Simulation summary

According to PET-OMAD-S (machine-learned potential), tetragonal Ti$_{2}$Cd (space group No. 139) has an atomic volume of 17.6 Å^3/atom. In experiments on Ti2Cd (I4/mmm), the volume is 18.36 Å³/atom (diffraction). At the r²SCAN level, rhombohedral Nb$_{2}$Mo$_{2}$C$_{3}$ (space group No. 160) (m/n superlattice, m = 4, n = 4) shows an atomic volume of 11.9 Å^3/atom. At the GGA-PBEsol level, cubic Al$_{2}$NbVO$_{8}$ (space group No. 216) (m/n superlattice, m = 1, n = 1) shows an atomic volume of 11.6 Å^3/atom. At the PET-MAD-S 1.6 (machine-learned potential) level, Sc4SnGeS2 (space group P2/m) (1 + 1 superlattice) (remark: doubtful: it relaxed to a cell whose proportions differ from the given one's by over 8%) shows an atomic volume of 20.3 Å^3/atom. According to GGA-PBEsol, Ti₂TaMoCu₂ (space group P2₁/m, monoclinic) (2 + 2 superlattice) has an atomic volume of 14.7 Å^3/atom. At the HSE06+D3 level, triclinic In$_{2}$H$_{2}$SeS (space group No. 1) (m/n superlattice, m = 1, n = 1) shows an atomic volume of 23.9 Å^3/atom. According to PET-OMat-S (machine-learned potential), cubic calcium titanate (space group No. 221) has an atomic volume of 11.8 Å^3/atom. In experiments on CaTiO3 (Pnma), the volume is 11.18 Å³/atom (298 K, diffraction). At the GGA-PBEsol level, monoclinic lanthanum sulfide (La$_{2}$S$_{3}$) (space group No. 11) shows an atomic volume of 26.0 Å^3/atom. In the lab, La2S3 (Pnma) shows a volume of 25.78 Å³/atom (diffraction). At the HSEsol level, post-perovskite calcium iridate shows an atomic volume of 11.0 Å^3/atom. In experiments on it, the volume is 11.31 Å³/atom (205 K, diffraction). According to r²SCAN, orthorhombic TiMo (space group No. 51) (m/n superlattice, m = 2, n = 2) has an atomic volume of 16.2 Å^3/atom. At the SOGGA level, hexagonal niobium monoselenide (NbSe) (space group No. 187) shows an atomic volume of 17.1 Å^3/atom. At the SevenNet-l3i5+D3(BJ) (machine-learned potential) level, tetragonal RbKCdO$_{2}$ (space group No. 107) shows an atomic volume of 23.1 Å^3/atom. According to GGA-PBEsol, orthorhombic tin antimonide (SnSb) (space group No. 53) (m/n superlattice, m = 2, n = 2) has an atomic volume of 27.6 Å^3/atom. Experiment gives SnSb (Fm-3m) a volume of 28.79 Å³/atom (diffraction). At the r2SCAN+rVV10 level, monoclinic Ta$_{2}$SnMoS$_{6}$Se$_{2}$ (space group No. 6) (m/n superlattice, m = 2, n = 2) shows an atomic volume of 21.1 Å^3/atom. According to GGA-PBEsol, orthorhombic Ba$_{2}$Ag$_{2}$In (space group No. 71) has an atomic volume of 29.8 Å^3/atom. According to GGA-PBEsol, CsAg2IBrCl (space group Pmmn) (2 + 2 superlattice) has an atomic volume of 34.0 Å^3/atom.